Computed values

r²SCAN+rVV10 run on monoclinic WSTe (Pm, monoclinic), sheet, number of layers: 2 (remark: doubtful) finished: vacuum work function = 4.10 eV
DFT-LDA run on monoclinic ordered Mg0.6Zn0.4O(100) slab (C2/m, monoclinic), film thickness 17.3 Å finished: vacuum work function = 5.13 eV
r2SCAN meta-GGA run on PdNi5 (P2/m), (001) surface, 12.2 Å film finished: vacuum work function = 4.81 eV
optB88-vdW run on scandium monosulphide (ScS), (110) film, approximately 11 Å thick, with Lu on the outermost Sc sites finished: vacuum work function = 3.27 eV
PBE+D3(BJ) run on cubic Mg3Bi(111) slab (Pm-3m, cubic), film thickness 10.5 Å finished: vacuum work function = 3.94 eV
PW91 run on orthorhombic ordered Zr0.5Ti0.5Si(010) slab (Pmc2_1, orthorhombic), film thickness 15.4 Å finished: vacuum work function = 3.77 eV
DFT (PBEsol) run on CoFe, (110) film, about 12 Å thick finished: vacuum work function = 4.95 eV
DFT (PBE) run on orthorhombic AgCuAu2Sn2(100) slab (Immm, orthorhombic), film thickness 4.1 Å finished: vacuum work function = 4.06 eV
DFT (PBEsol) run on ZrTiSi4 (Amm2), (010) surface, 7.2 Å film finished: vacuum work function = 4.40 eV
DFT (PBEsol) run on orthorhombic NbPt2(001) slab (Immm, orthorhombic), film thickness 8.5 Å finished: vacuum work function = 5.29 eV
optB88-vdW run on monoclinic ordered Hf0.5Zr0.5Si(100) slab (P2_1/m, monoclinic), film thickness 15.9 Å finished: vacuum work function = 3.83 eV
SCAN run on 1T-tantalum disulphide (P-3m1, trigonal), sheet, number of layers: 4 finished: vacuum work function = 5.18 eV [experimental value: TaS2 (P-3m1): work function 5.2 eV]
DFT-LDA run on tetragonal VTaC2(110) slab (P4/mmm, tetragonal), film thickness 8.6 Å finished: vacuum work function = 4.02 eV
DFT (PBEsol) run on orthorhombic TaWSi4(100) slab (Cmmm, orthorhombic), film thickness 4.6 Å finished: vacuum work function = 4.50 eV
DFT-LDA run on TiAl (Pmmm), (110) surface, 9.5 Å film finished: vacuum work function = 4.40 eV
DFT (PBE) run on orthorhombic Ru2Pt(010) slab (Immm, orthorhombic), film thickness 5.7 Å finished: vacuum work function = 4.90 eV
DFT (PBEsol) run on TiSi2-type titanium digermanide(001) slab, film thickness 10.9 Å finished: vacuum work function = 4.13 eV
DFT-LDA run on orthorhombic Sc2AlAs3(001) slab (Immm, orthorhombic), film thickness 17.2 Å finished: vacuum work function = 4.19 eV
DFT (PBEsol) run on NbWMo (Fmm2), (100) surface, 6.3 Å film finished: vacuum work function = 4.01 eV
DFT (PBEsol) run on orthorhombic ordered NiGe0.5Si0.5(110) slab (Pmm2, orthorhombic), film thickness 4.5 Å finished: vacuum work function = 4.86 eV
DFT (PBE) run on BiSbS3, Mg substituting for Bi in a sheet, 1 in 4 (remark: doubtful) finished: vacuum work function = 5.91 eV
r2SCAN meta-GGA run on orthorhombic ZrTa2C3(010) slab (Immm, orthorhombic), film thickness 4.6 Å finished: vacuum work function = 3.01 eV
DFT (PBE) run on orthorhombic CoWP(001) slab (Pnma, orthorhombic), film thickness 10.0 Å finished: vacuum work function = 4.34 eV
r2SCAN meta-GGA run on ordered Hf0.5Ti0.5Se2, La replacing Hf (La_Hf) in a sheet, 1-in-6 replacement (remark: doubtful) finished: vacuum work function = 6.04 eV
rev-vdW-DF2 run on PbGeO4, (010) film, ~10 Å slab cut parallel to {110} of the tetragonal parent structure, with S occupying the outermost O sites finished: vacuum work function = 6.06 eV
PBEsol+SOC run on trigonal tellurium(0001) slab, film thickness 17.9 Å finished: vacuum work function = 5.06 eV [experimental value: Te (P3121): work function 4.73 eV (approximate, photoelectric threshold)]
DFT (PBE) run on orthorhombic Rh2Co4Ni(100) slab (Imm2, orthorhombic), film thickness 5.2 Å finished: vacuum work function = 4.49 eV
DFT (PBEsol) run on rhombohedral ordered PbS0.6Se0.4(11-20) slab (R-3m, rhombohedral), film thickness 6.3 Å finished: vacuum work function = 4.27 eV
DFT-LDA run on GeCr2SiSe6, neutral Ge on the Cr site (Ge_Cr) in a sheet, 30-atom simulation cell (remark: doubtful) finished: vacuum work function = 5.18 eV
DFT-LDA run on Al3In (I4/mmm), (100) surface, 8.4 Å film finished: vacuum work function = 4.41 eV
r2SCAN meta-GGA run on LuZrAu4 (C2/m), (100) surface, 17.8 Å film finished: vacuum work function = 4.84 eV
vdW-DF-cx run on MoReS4 (Cm), sheet, 2 layers finished: vacuum work function = 4.47 eV